First-principles data

| Formula | Symmetry | Case | Theory | Remark | Result | experiment |
|---|---|---|---|---|---|---|
| Ca3Pt2Ga9 | C2/m, #12 | Ta at the Ca position (TaCa) (16-fold site), 1 in every 6 substituted | DFT-r2SCAN | - | lattice parameter along the a axis 13.00 Å; b lattice parameter 9.568 Å; c-axis lattice parameter 4.252 Å; mean dopant–neighbour distance over the 16 closest atoms 3.226 Å; per-atom volume change ΔV/V0 -5.000 % | - |
| ordered Sn0.5Ge0.5Te | Cm, #8 | neutral Sn antisite on the Ge site (SnGe) (site 3 of 4), vs. pure elements, 48 atoms/cell | N12 | doubtful: it includes the strain energy of another functional's geometry | defect formation energy -0.4 eV | - |
| Rh7Pt5 | C2/m, #12 | Au at the Rh position (AuRh) (next to 5 Pt and 7 Rh), 1 in every 21 substituted | DFT-r2SCAN | - | density of states N(E) averaged over approximately EF ± 0.4 eV 1.480 states/eV per atom | - |
| cubic lanthanum aluminate | Pm-3m, #221 | - | DFT-HSE06 | - | atomic volume 11 Å³/atom | volume = 11.08 Å³/atom (diffraction) |
| normal spinel nickel aluminate | - | As at the Al position (AsAl), 6.25% As doping | DFT-PBEsol | - | density of states N(E) averaged over approximately EF ± 0.4 eV 0.420 states/eV per atom; degree of spin polarisation around EF -94.20 %; net spin magnetic moment per cell 16 Bohr magnetons; maximum local spin moment 1.539 Bohr magnetons | - |
| Y4C2Te | P21/m, #11 | Se at the Te position (SeTe), 1 in every 4 substituted | DFT-HSE06 | - | density of states N(E) averaged over approximately EF ± 0.4 eV 0.400 states/eV per atom | - |
| K3Rb2AuO2Te | P-4m2, #115 | - | DFT-r2SCAN | doubtful | hole eff. mass (directional harmonic avg.) 2.091 m₀ | - |
| Ti2CrCoPt2Al2 | P-4m2, #115 | Mn at the Pt position (MnPt) (site 1 of 2), 1 in every 8 substituted | DFT-r2SCAN | - | lattice parameter along the a axis 4.262 Å; c-axis lattice parameter 6.095 Å; mean dopant–neighbour distance over the 8 closest atoms 2.590 Å; per-atom volume change ΔV/V0 -0.744 % | - |
| ordered GaP0.2As0.4Sb0.4(100) slab | I-4m2, #119 | thickness t = 4.1 Å | DFT-HSE06 | - | mean distance to the closest neighbouring atom 2.417 Å; height difference between the highest and lowest nuclei in the film 4.941 Å; shortest interatomic contact 2.278 Å | - |
| YPdGa2(010) slab | Cmcm, #63 | thickness t = 15.0 Å | vdW-DF2 | - | density of states N(E) averaged over approximately EF ± 0.2 eV 0.525 states/eV per atom | - |
| MnFe5Pd2 | Cmmm, #65 | Cd at the Pd position (CdPd), 1 in every 8 substituted | PBEsol+DMFT | - | largest long-lived d-shell local moment in the paramagnetic state 3.759 Bohr magnetons; maximum instantaneous local moment of a d shell 3.877 Bohr magnetons | - |
| Ti3ZnAl2 | P4/mmm, #123 | Pb at the Al position (PbAl), 1 in every 18 substituted | DFT (LDA) | doubtful: it includes the strain energy of another functional's geometry | substitution energy E_sub 1.2 eV | - |
| Hf3Zr2C2N3 | I4mm | neutral C vacancy (next to 5 Hf and 1 Zr), 50-atom cell | DFT-PBEsol | - | density of states N(E) averaged over approximately EF ± 0.4 eV 0.256 states/eV per atom | - |
| MgScRhPt | F-43m, #216 | neutral Sc antisite on the Rh site (ScRh), cell size N_atoms = 32 | v2-sregTM | - | density of states N(E) averaged over approximately EF ± 0.4 eV 0.417 states/eV per atom | - |
| Ca2In8Ga | Cmmm, #65 | Sn at the In position (SnIn) (site 3 of 3), 1 in every 24 substituted | DFT (LDA) | doubtful: it includes the strain energy of another functional's geometry | substitution energy E_sub 0.1 eV | - |
| SrTiVO5 | C2/c, #15 | neutral Ti antisite on the vanadium site (Ti_V), cell size N_atoms = 32 | DFT-r2SCAN | - | density of states N(E) averaged over approximately EF ± 0.4 eV 0.165 states/eV per atom; degree of spin polarisation around EF 85.79 %; net spin magnetic moment per cell 3 Bohr magnetons | - |
| Nb3TeCl7 | P-3m1, #164 | - | rVV10 | - | electron effective mass m* 5.05 m₀ | - |
| Fr2AgInCl6 | Fm-3m, #225 | neutral missing Fr atom (VFr), cell size N_atoms = 40 | DFT (LDA) | - | maximum local spin moment 0.094 Bohr magnetons | - |
| LaPdGa | P-62m | - | MS-B86bl | - | density of states N(E) averaged over approximately EF ± 0.2 eV 0.648 states/eV per atom | - |
| zinc-blende aluminum phosphide | - | - | AFQMC | - | incompressibility 93 GPa | bulk modulus = 95 GPa |
| Ba2NF | R-3m, #166 | - | DFT-PBEsol | - | atomic volume 22 Å³/atom | - |
| 2H-tungsten ditelluride | - | atomically thin sheet, 2-layer stack | r2SCAN+rVV10 | - | E_vac − E_CBM 3.7 eV | - |
| ZrTa2(10-10) slab | P63/mmc, #194 | thickness t = 4.8 Å | HISS | - | computed band gap 0.0 eV | - |
| SrH2S2 | P-3m1, #164 | neutral missing H atom (VH), cell size N_atoms = 45 | r2SCANh | - | computed largest energy gap near the Fermi level 2.809 eV; computed highest occupied to lowest unoccupied eigenvalue gap 1.508 eV; net spin magnetic moment per cell 1 Bohr magnetons | - |
| RbAlS2 | Ama2, #40 | neutral missing Al atom (VAl), cell size N_atoms = 48 | DFT-HSE06 | - | computed largest energy gap near the Fermi level 2.727 eV; net spin magnetic moment per cell 1 Bohr magnetons; maximum local spin moment 0.190 Bohr magnetons | - |
| BaCaCdSb2 | Cmc21, #36 | - | DFT (LDA) | doubtful: it includes the strain energy of another functional's geometry | formation energy -0.9 eV/atom | - |
| Zr2GaC(11-20) slab | R3m, #160 | thickness t = 8.2 Å | DFT-r2SCAN | - | mean distance to the closest neighbouring atom 2.292 Å; height difference between the highest and lowest nuclei in the film 6.534 Å; shortest interatomic contact 2.179 Å | - |
| BaAg2Zn2 | I4/mmm | (100) surface, 4.7 Å film | WC | - | work function φ 2.9 eV | - |
| Ba3SrO8 | Immm | - | DD-r2SCANH | - | computed band gap 5.4 eV | - |
| fcc platinum | - | - | r2SCAN+SOC | - | density of states N(E) averaged over approximately EF ± 0.2 eV 1.593 states/eV per atom; average vF 4.077 10⁵ m/s | - |
| CsScCdCl6(11-20) slab | P312, #149 | thickness t = 13.3 Å | MS-PBEl | doubtful: it includes the strain energy of another functional's geometry | γ_surf 0.1 J/m^2 | - |
| ZrTeS4 | - | Nb at the Te position (NbTe) in a sheet, 1 in every 6 substituted | HSEsol | doubtful | computed largest energy gap near the Fermi level 1.031 eV; computed highest occupied to lowest unoccupied eigenvalue gap 1.031 eV | - |